[PBEsol] In₂Pd₆Sc in P-62m: elastic constant C33 = 181.2 GPa, elastic constant C44 = 32.77 GPa, Poisson's ratio (Hill average) = 0.373, longitudinal speed of sound in a polycrystal = 4.416 km/s, transverse speed of sound in a polycrystal = 1.988 km/s, elastic Debye temperature = 263.6 K
[r²SCAN] Pd₈Te in I4/mmm, uniaxially strained by +2.25% along [110]: density of states within about 0.2 eV of the Fermi level = 0.981 states/eV per atom, energy relative to the unstrained cell = 0.421 meV/atom, uniaxial stress, positive in tension = 0.605 GPa
[PBEsol] Mg₄CsSbP₂ in P4/mmm (remark: without LO-TO splitting): highest zone-center phonon = 326 cm⁻¹
[PBEsol] NbTa₂Ge₂ in P4/mbm: calculated band gap = 0.0 eV
[LDA] FeNi in P4₂/mmc, input space group Pmmm, No. 47 (remark: doubtful: it includes the strain energy of another functional's geometry): energy relative to the P42/mmc structure = 1.44 meV/atom
[optPBE-vdW] PtSn₂S₃Se₃ in P3m1, at p = 3 GPa: volume = 22 Å³ per atom
[r²SCAN] monoclinic Ga2S3 in Cc, +1.12% shear strain between [001] and [010]: energy relative to the unstrained cell = 0.239 meV/atom, shear stress = 0.318 GPa
[MACE-MPA-0 (machine-learned potential)] Ag₃Mn₂ in I4/mmm (remark: not the ground state): bulk modulus = 91 GPa
[SOGGA] Nb3Si4C7 in R3m (remark: doubtful: it includes the strain energy of another functional's geometry): formation energy = 0.1 eV per atom
[HSE12s] PdHf in Pmma: calculated band gap = 0.0 eV
[vdW-DF-cx] LaAuO3 in Pm-3m: bulk modulus = 164 GPa
[BEEF-vdW] Sn₂Ni₂PdRh in P4mm: volume = 16 Å³ per atom
[HSE06] MgSc2GeO6 in P-6m2: formation energy = -2.8 eV per atom
[MACE-MPA-0+D3(BJ) (machine-learned potential)] LaPbPSe in R3m: elastic constant C44 = 34.18 GPa, Poisson's ratio (Hill average) = 0.280, longitudinal speed of sound in a polycrystal = 3.518 km/s, transverse speed of sound in a polycrystal = 1.946 km/s, elastic Debye temperature = 212.4 K
[PET-OMat-S (machine-learned potential)] Hf2RuPdP2 in P-4m2: shear modulus (Hill average) = 52.79 GPa, Young's modulus (Hill average) = 140.9 GPa, elastic constant C11 = 232.7 GPa, elastic constant C12 = 81.61 GPa, elastic constant C13 = 117.8 GPa, elastic constant C33 = 177.9 GPa
[SCAN+rVV10] NiRu₇ in Fm-3m: formation energy = 0.2 eV per atom
[PBEsol] Ca₄N₂BrI in R-3m: formation energy = -1.5 eV per atom
[PBEsol+DMFT] Ti4MnSe8 in C2/m: largest lasting moment of a d shell in the paramagnet = 3.689 μB, largest instantaneous moment of a d shell = 3.832 μB
[PBEsol+DMFT] CrMoW₂N₄ in P-6: largest lasting moment of a d shell in the paramagnet = 0.946 μB, largest instantaneous moment of a d shell = 2.163 μB, mass enhancement of the quasiparticles = 1.466
[PBEsol+DMFT] NiCr₄InSe₈ in F-43m, uniaxially strained by +2.25% along [001]: calculated band gap = 0.3 eV
[HSE06] Pb2CdS2Se in Imm2: electron effective mass = 0.19 electron masses
[PBEsol] TaCs₃O₂S₂ in Imm2: formation energy = -1.8 eV per atom
[PET-OMat-S (machine-learned potential)] NiCoZr₂Si₂ in C2/m, uniaxially strained by +0.75% along [100]: volume = 15 Å³ per atom
[BEEF-vdW] Sn2WMoSe8 in P3m1, +4.5% shear strain between [0001] and [1-100]: density of states within about 0.4 eV of the Fermi level = 0.276 states/eV per atom
[PBEsol+D3] AlLi₃La₂Ge₄ in P-4m2, lattice parameters set to La₂Li₃AlSn₄ values: density of states within about 0.2 eV of the Fermi level = 0.178 states/eV per atom
[RPA@PBEsol] Fe5Pb in P-3m1, spins ferromagnetic (remark: doubtful: it includes the strain energy of another functional's geometry): formation energy = 0.2 eV per atom
[rMS-RPBEl] MgPd2Zn in Fm-3m: calculated band gap = 0.0 eV
[WC] cubic perovskite sodium niobium oxide, at p = 2 GPa: calculated band gap = 1.6 eV; vs expt.: NaNbO3 (cubic perovskite, Pm-3m) at ambient pressure: band gap = 3.29 eV
[MACE-MPA-0 (machine-learned potential)] Zn₈SeTe₇ in Fmm2: formation energy = -0.5 eV per atom
[HSE06] GeCu₂O₄ in C2/c, (110) plane strained biaxially by -1.5%, remaining dimensions unchanged: calculated smallest direct gap = 3.934 eV, largest spin moment on one atom = 0.739 μB; vs expt.: unstrained GeCu2O4 (I41/amd): ordered moment = 0.89 μB (for Cu, 2 K, neutron powder diffraction)
[vdW-DF-C09] FeCaSb₂O₆ in R3: largest spin moment on one atom = 3.742 μB
[MACE-MPA-0 (machine-learned potential)] MgInFeCl6 in P312 (remark: without LO-TO splitting): highest zone-center phonon = 240 cm⁻¹